Simulation summary

crystal, space group, case, theory, remark, result, experimental value
tetragonal Sc2Pd3Ag intermetallic, P4mm, (001)-plane biaxial strain: -2%, DFT (LDA), -, density of states within about 0.2 eV of the Fermi level 0.597 states/eV per atom, -
hexagonal iron nickel arsenide FeNiAs, P-62m, ↑↑↓ spin order, TM, -, density of states within about 0.2 eV of the Fermi level 0.668 states/eV per atom; spin polarisation near the Fermi level -0.82 %; largest spin moment on one atom 2.203 μB, -
La5BiSe4, I4/m, -, vdW-DF-C09, -, density of states within about 0.2 eV of the Fermi level 0.567 states/eV per atom, -
tetragonal U2Co2Ga intermetallic, P4/mbm, -, DFT-r2SCAN, doubtful, density of states within about 0.2 eV of the Fermi level 1.250 states/eV per atom, -
cubic LuRuZn4 intermetallic, F-43m, -, HISS, -, density of states within about 0.2 eV of the Fermi level 0.294 states/eV per atom, -
monoclinic niobium molybdenum telluride Nb2MoTe6, C2/m, -, DFT (LDA), doubtful, density of states within about 0.2 eV of the Fermi level 0.355 states/eV per atom, -
Sr2CdAl7, P-4m2, -, OFR2, -, density of states within about 0.2 eV of the Fermi level 0.212 states/eV per atom, -
L10 FeNi, P4/mmm, under 2 GPa, DFT-r2SCAN, -, density of states within about 0.2 eV of the Fermi level 0.590 states/eV per atom; mean Fermi velocity 5.272 10⁵ m/s; spin polarisation near the Fermi level -55.21 %; largest spin moment on one atom 2.881 μB, "FeNi (alloy, Fm-3m) at ambient pressure: ordered moment 2.6 μB (for Fe, neutron diffuse scattering)"
hexagonal BaSn2 intermetallic, P6/mmm, -, WC, -, density of states within about 0.2 eV of the Fermi level 0.525 states/eV per atom, -
monoclinic vanadium nickel silicide VNi2Si, P21/m, under 10 GPa, DFT-r2SCAN, -, density of states within about 0.2 eV of the Fermi level 0.600 states/eV per atom, -
WV2Se4Te2, P3m1, spins ferromagnetic, rev-vdW-DF2, -, density of states within about 0.2 eV of the Fermi level 0.463 states/eV per atom; spin polarisation near the Fermi level -36.80 %; largest spin moment on one atom 0.898 μB, -
Ag4Ga3, I4mm, -, BEEF-vdW, doubtful, density of states within about 0.2 eV of the Fermi level 0.392 states/eV per atom, -
rhombohedral titanium selenide TiSe2, R3m, under 0.5 GPa, TM, -, density of states within about 0.2 eV of the Fermi level 0.548 states/eV per atom; mean Fermi velocity 1.804 10⁵ m/s, -
monoclinic Sc2Fe2CoAl intermetallic, C2/m, (100)-plane biaxial strain: -2%, DFT-r2SCAN, -, density of states within about 0.2 eV of the Fermi level 0.589 states/eV per atom; spin polarisation near the Fermi level -4.35 %; largest spin moment on one atom 2.164 μB, -
orthorhombic La4PtCu2Pd intermetallic, Pmm2, -, DFT-HSE06, -, density of states within about 0.2 eV of the Fermi level 0.745 states/eV per atom, -
Sc4Li3Zn, P4/mmm, -, DFT (LDA), -, density of states within about 0.2 eV of the Fermi level 1.375 states/eV per atom, -
monoclinic Co3Pt2Cu intermetallic, C2/m, "(001) biaxial strain, ε_∥ = -2.25%, ε_⊥ = 0", DFT-r2SCAN, -, "density of states within about 0.2 eV of the Fermi level 0.627 states/eV per atom; spin polarisation near the Fermi level -56.01 %; largest spin moment on one atom 1.989 μB; energy relative to the unstrained cell 22.35 meV/atom; mean in-plane stress, positive in tension -13.14 GPa", -
hexagonal titanium telluride TiTe2, P63mc, -, r2SCAN+rVV10, -, density of states within about 0.2 eV of the Fermi level 0.431 states/eV per atom, -
hexagonal HfZrAl intermetallic, P63/mmc, -, DFT-r2SCAN, -, density of states within about 0.2 eV of the Fermi level 0.869 states/eV per atom; shear modulus (Hill average) 62.98 GPa; Young's modulus (Hill average) 159.2 GPa; elastic constant C11 199.7 GPa; elastic constant C12 95.86 GPa; elastic constant C13 55.69 GPa, -
orthorhombic Al4 As1 N2 Sb1, Pmm2, (100)-plane biaxial strain: +1%, DFT-r2SCAN, -, density of states within about 0.2 eV of the Fermi level 0.183 states/eV per atom, -
monoclinic PdIn intermetallic, C2/m, -, HSEsol, -, density of states within about 0.2 eV of the Fermi level 0.293 states/eV per atom; energy relative to the CsCl type structure 28.62 meV/atom, -
cubic RuPtPdCu intermetallic, F-43m, -, SCAN+rVV10, -, density of states within about 0.2 eV of the Fermi level 0.742 states/eV per atom; mean Fermi velocity 2.623 10⁵ m/s; spin polarisation near the Fermi level -20.76 %; largest spin moment on one atom 2.102 μB, -
Ta4FeCu3, Pmmm, -, LDA+SOC, -, "density of states within about 0.2 eV of the Fermi level 0.771 states/eV per atom; largest spin moment on one atom 0.679 μB; largest orbital moment on one atom, in size 0.025 μB", -
Cu3SbSe4, I-42m, -, AM05, -, density of states within about 0.2 eV of the Fermi level 0.390 states/eV per atom, -